Calculated properties

Experiment gives In2Se3 (R3m) a formation enthalpy of -275.8 kJ/mol (recommended value from an assessment of experiments). According to r2SCAN meta-GGA, indium sesquiselenide (R3m, #160) has a ΔEf of -0.69 eV/atom.